First-principles data

formula; symmetry; theory; remark; theoretical bandgap energy [eV]; expt.
Zn2GaS3I; No. 62; HSE06+D3; -; 2.92; -
Ca4PbO5; I4; HSE06; -; 3.57; -
copper selenophosphate (Cu3PSe4); No. 121; HSE06+D3; -; 1.32; Cu3PSe4 (Pmn21): band gap = 1.35 eV (optical band gap)
Y3W2SbO12; Pc; HSE06; -; 2.89; -
RhPt3Si2; No. 115; r²SCAN; -; 0.00; -
tristrontium silicate (Sr3SiO5); No. 130; HSE06; -; 5.49; -
MnAl2SnN4; No. 82; HSE06; -; 2.15; -
AgMg3GaTe5; No. 4; r²SCAN+rVV10; -; 1.56; -
NaCa3GdPd11O16; No. 8; HSE06; -; 0.70; -
Ti2W2AlC3; P-6m2; r²SCAN; -; 0.00; -
LaPS4; No. 142; HSE06; -; 3.51; -
ThHf2S6; No. 162; r²SCAN+D4; -; 2.03; -
germanium (Ge); No. 178; r²SCAN+rVV10; -; 1.31; -
Ta2Mo2O11; No. 166; DD-r²SCANH with spin-orbit coupling; -; 4.89; -
Ba2Bi2O7; No. 74; HSE06; -; 1.48; -
TlGaO2(OH)F·H2O; Cmc21; HSE06+D3; -; 2.29; -
Ca4SnAs4; P-421c; r²SCANh; -; 1.48; -
DyAl3C3; No. 62; r²SCAN+rVV10; 4f levels left out; 0.29; -
Fe8SnSe18; No. 14; r²SCAN+rVV10; -; 0.39; -
FrLi2Al6Sb3Te6; No. 115; r²SCAN; -; 1.43; -
K2In3Sn2B4N4; No. 187; r²SCAN; -; 0.00; -
ordered Mg0.2Hg0.8Se0.1S0.9; No. 81; DD-RSH-CAM with spin-orbit coupling; -; 1.34; -
Ba2AgReO6; No. 225; HSE06; -; 2.20; -
ordered Mg0.5Zn0.5O; No. 123; HSE06; -; 3.50; Mg0.5Zn0.5O (alloy): band gap = 4.5 eV (film)